When BaMn2As2 (I4/mmm) (+1% biaxial strain in the (001) plane) is calculated with PBEsol, the cell volume per atom is 21.2 Å^3/atom. Experimentally, unstrained Ba3Nb2O8 (R-3m) has a volume of 17.29 Å³/atom (diffraction). When palmierite-type Ba3Nb2O8 (+4.5% uniaxial strain along [1-100]) is calculated with PBE, the cell volume per atom is 18.3 Å^3/atom. When BaBiO3 (P21/c) is measured, the volume is 16.36 Å³/atom (diffraction). We ran r²SCAN on low-temperature monoclinic BaBiO3 (P21/c) and found that its cell volume per atom is 16.6 Å^3/atom. When Sr2HfZrO6 (P4/mmm) (at 6 GPa) is calculated with LDA, the cell volume per atom is 13.2 Å^3/atom. When Zn2GeP2Br2 (C2) is calculated with PET-OMat-S+D3(BJ) (machine-learned potential), the cell volume per atom is 23.7 Å^3/atom. In experiments on GaSe (P-6m2), the volume is 24.14 Å³/atom (diffraction). When GaSe (P-6m2) is calculated with r²SCAN+D3(BJ), the cell volume per atom is 24.5 Å^3/atom. We ran PET-MAD-S 1.6 (machine-learned potential) on AgMo3 (P4/mmm) (remark: doubtful: it relaxed to a cell whose proportions differ from the given one's by over 8%) and found that its cell volume per atom is 16.2 Å^3/atom. When Li3FeN2 (Ibam) is calculated with RPBE, the cell volume per atom is 9.3 Å^3/atom. Measurements on unstrained Te (P3121) find a volume of 33.94 Å³/atom (diffraction). When Te-I (-0.5% biaxial strain in the (10-10) plane) is calculated with PBE+D3(BJ), the cell volume per atom is 31.6 Å^3/atom. When Rb2TeCl3I3 (R3m) is calculated with PBEsol, the cell volume per atom is 37.9 Å^3/atom. We ran LDA on Ti4PdPt3Si4 (P-43m) and found that its cell volume per atom is 16.3 Å^3/atom. We ran PBEsol on SrFBr (P63/mmc) and found that its cell volume per atom is 22.2 Å^3/atom. When GeSe (Pnma) is measured, the volume is 22.91 Å³/atom (diffraction). When GeSe (P63mc) is calculated with PBEsol, the cell volume per atom is 27.2 Å^3/atom. When AlGaAs2 (Cm) (Cm order with 44% unlike pairs) is calculated with GFN1-xTB (tight binding), the cell volume per atom is 22.8 Å^3/atom. When ordered Sn1.5Ge1.5As4 (R-3m) is calculated with r²SCAN, the cell volume per atom is 24.6 Å^3/atom. When ordered GaP0.4As0.6 (R3m) (-4.5% biaxial strain in the (0001) plane) is calculated with GFN1-xTB (tight binding), the cell volume per atom is 21.9 Å^3/atom. When NbMo3S8 (Pmm2) (+2.4% biaxial strain in the (010) plane) is calculated with LDA, the cell volume per atom is 17.8 Å^3/atom. We ran AM05 on ordered W0.5Mo0.5 (Cmmm) (+0.8% uniaxial strain along [001]) and found that its cell volume per atom is 15.6 Å^3/atom. When Li2Se (Fm-3m) is measured, the volume is 18.05 Å³/atom (diffraction). When antifluorite Li2Se (Fm-3m) is calculated with PET-OMAD-S+D3(BJ) (machine-learned potential), the cell volume per atom is 16.4 Å^3/atom. When InH2F (P4/mmm) (-0.5% biaxial strain in the (001) plane) is calculated with PET-MAD-S 1.6 (machine-learned potential), the cell volume per atom is 14.9 Å^3/atom. Measurements on BiSbO4 (C2/c) find a volume of 12.86 Å³/atom (293 K, diffraction). We ran PBE on BiSbO4 (I41/a) and found that its cell volume per atom is 14.1 Å^3/atom. When Ba2SnTiO6 (P4/mmm) is calculated with PBE, the cell volume per atom is 13.9 Å^3/atom. When ZrWSiN (R3m) is calculated with CHGNet 0.3.0 (machine-learned potential), the cell volume per atom is 14.1 Å^3/atom. We ran PBEsol on CaInAlO4 (R3m) and found that its cell volume per atom is 12.6 Å^3/atom.